- ErMn4Cu3O12 (space group Im-3, #204): PBE+U lattice parameter a 7.405 Å
- rhombohedral perovskite KNbO3: DFT-PBE mean atomic volume 13.4 Å^3/atom [expt.: KNbO3 (P4mm): volume = 12.98 Å³/atom (diffraction)]
- Y3Sc4N7 (space group R-3m, #166), R-3m atomic arrangement with 29% mixed pairs: DFT-PBEsol computed band-gap energy 0.00 eV
- BaHCl (space group P6_3/mmc, #194): DFT-PBE minimum optical phonon frequency ω_min at the Γ point (imaginary modes negative) 60.76 cm^-1
- Cs3KAg2Sb2 (space group Pm, #6), under biaxial strain of +3% in the (001) plane: DFT-PBE maximum distance from Cs to its first-shell neighbors 4.686 Å, out-of-plane strain ε⊥ for the (001) orientation -3.604 %
- DyAgCrO4 (space group P4/nmm): PBE+U mean atomic volume 12.5 Å^3/atom
- Hf5ZrN6 (space group P2/m): DFT (LDA) density of states within about 0.4 eV of the Fermi energy 0.291 states/eV per atom
- Tm2Mn3Rh9As7 (space group P-6, #174): DFT-PBE heat of formation -0.65 eV/atom